Calculations on monoclinic Cs-Hg-Bi compound Cs₄HgBi₂ [C2/m, #12] with r2SCAN+rVV10 yield a volume per atom of 49.0 Å3/atom.
Calculations on hexagonal scandium selenide (ScSe) [P6₃/mmc, #194] with r2SCAN meta-GGA yield an incompressibility of 87 GPa.
With r2SCAN meta-GGA, we obtain for BaRuO4 [I41/a] (bands: r2scan) a frontier d-electron bandwidth W of 0.62 eV, a magnitude of the largest tight-binding hopping matrix element of the frontier d bands of 0.057 eV and an energy spread of the frontier d-orbital levels of 0.07 eV.
Calculations on Yb2InSi2 [P4/mbm] with r2SCAN meta-GGA yield a shear modulus of elasticity of 49.4 GPa and an E of 119 GPa.
With r2SCAN+U, we obtain for monoclinic silver nickel fluoride (AgNiF₄) [P2₁/c, #14] a max. atomic moment of 1.71 μB, a saturation magnetization of 0.00 T and an energy of the lowest non-ferromagnetic order relative to the ferromagnetic state of -44 meV per magnetic atom.
Calculations on rhombohedral Pt-Ga-Al compound Pt₆Ga₂Al₇ [R-3, #148] with r2SCAN meta-GGA yield a ΔEf of -0.98 eV/atom.
With HSE06 hybrid DFT, we obtain for rhombohedral lanthanum actinium molybdenum nitride (LaAcMo₂N₆) [R3, #146] a calculated energy band gap of 1.95 eV.
Calculations on orthorhombic tungsten cobalt boride (WCoB₂) [Pnma, #62] with r2SCAN meta-GGA yield a volume per atom of 9.1 Å3/atom.
Calculations on cubic cesium tantalum oxide (CsTaO₃) [Pm-3m, #221] with r2SCAN meta-GGA yield a net magnetization of 0.00 μB/atom.
Calculations on tetragonal ordered K₀.₅Li₁.₅S [P4/nmm, #129] with G₀W₀@r2SCAN, before the exciton yield a calculated G0W0 band gap without excitonic effects of 5.65 eV.
Calculations on orthorhombic Lu-Pa-Rh compound LuPaRh₂ [Amm2, #38] with r2SCAN meta-GGA yield a ΔEf of -0.90 eV/atom.
Calculations on orthorhombic potassium iron selenide (K₂FeSe₂) [Ibam, #72] with HSE06 hybrid DFT yield a volume per atom of 30.0 Å3/atom.
With r2SCAN meta-GGA, we obtain for rhombohedral strontium cerium nitride (SrCeN₂) [R-3m, #166] a ΔEf of -1.29 eV/atom.
Calculations on Sr2CeIrO6 [P21/c] with DFT (PBE) yield a ΔEf of -2.41 eV/atom.
With DFT (PBE), we obtain for cubic Fe-Ni-Al compound FeNiAl₂ [Fm-3m, #225] a ΔEf of -0.50 eV/atom. Experiment gives AlFe0.5Ni0.5 (alloy, Pm-3m) a formation enthalpy of -89 kJ/mol (high-temperature direct synthesis calorimetry).
Calculations on RbCrF3 [P3121] with r2SCAN+U+rVV10 yield a max. atomic moment of 3.11 μB, a saturation magnetization of 0.62 T and an energy of the lowest non-ferromagnetic order relative to the ferromagnetic state of 12 meV per magnetic atom.
Calculations on trigonal lithium iridium telluride (LiIrTe₂) [P-3m1, #164] with r2SCAN meta-GGA yield a volume per atom of 22.0 Å3/atom.
Calculations on monoclinic cobalt iron fluoride (CoFeF₆) [P2/m, #10] with r2SCAN+U yield a density ρ of 3.39 g cm⁻³ and an energy above the convex hull of competing phases of 19 meV per atom.
With r2SCANh, we obtain for cubic barium actinium bismuth oxide (Ba₂AcBiO₆) [Fm-3m, #225] a calculated energy band gap of 3.67 eV.
With r2SCAN meta-GGA, we obtain for CsCuHfSe2S [Cmcm] a calculated energy band gap of 0.79 eV.
Calculations on rhombohedral thallium bismuth fluoride (TlBiF₆) [R-3, #148] with HSE06, on r2SCAN's cells yield a linear pressure coefficient of Eg from HSE06 of -267 meV per GPa and a HSE06 band gap volume deformation potential of 5.29 eV.
Calculations on hexagonal Y-Ir-Ga compound YIr₂Ga₃ [P6/mmm, #191] with r2SCAN meta-GGA yield a volume per atom of 17.3 Å3/atom.
Calculations on CeVO3 [Pnma] with DFT (PBE) yield a max. atomic moment of 1.58 μB, a saturation magnetization of 0.58 T, an abs((N_↑ − N_↓)/(N_↑ + N_↓)) at EF of 99 % and an energy of the lowest non-ferromagnetic order relative to the ferromagnetic state of 0.0 meV per magnetic atom.
With DD-r2SCANH with spin-orbit coupling, we obtain for Rb3CuC4 [I4/mmm] a calculated energy band gap of 5.06 eV.
With r2SCAN+D4, we obtain for C4OS5 [P21] a density ρ of 1.99 g cm⁻³ and an energy above the convex hull of competing phases of 301 meV per atom.
Calculations on double perovskite Sr₂CoIrO₆ [C2/m, #12] with r2SCAN meta-GGA yield a net magnetization of 0.60 μB/atom.
With DFT (PBE), we obtain for orthorhombic barium gold phosphide (BaAu₂P₄) [Fddd, #70] a net magnetization of 0.00 μB/atom.
Calculations on Cs2Na2Te [P63/mmc] with DFT (PBE) yield a calculated energy band gap of 0.00 eV.
Calculations on orthorhombic U-Ni-Os compound UNiOs [Imma, #74] with r2SCAN meta-GGA yield a volume per atom of 15.8 Å3/atom.
With PBE against the same mixture, we obtain for rhombohedral U-Mo-Ir compound UMo₄Ir₁₅ [R-3m, #166] (compare: mixture) a PBE energy relative to the mixture of competing phases of 36 meV per atom.
With DFT (PBE), we obtain for CsNiCrCl6 [F-43m] a volume per atom of 25.5 Å3/atom.
Calculations on LiYTe2 [I41/amd] with r2SCAN+rVV10 yield a ΔEf of -1.51 eV/atom.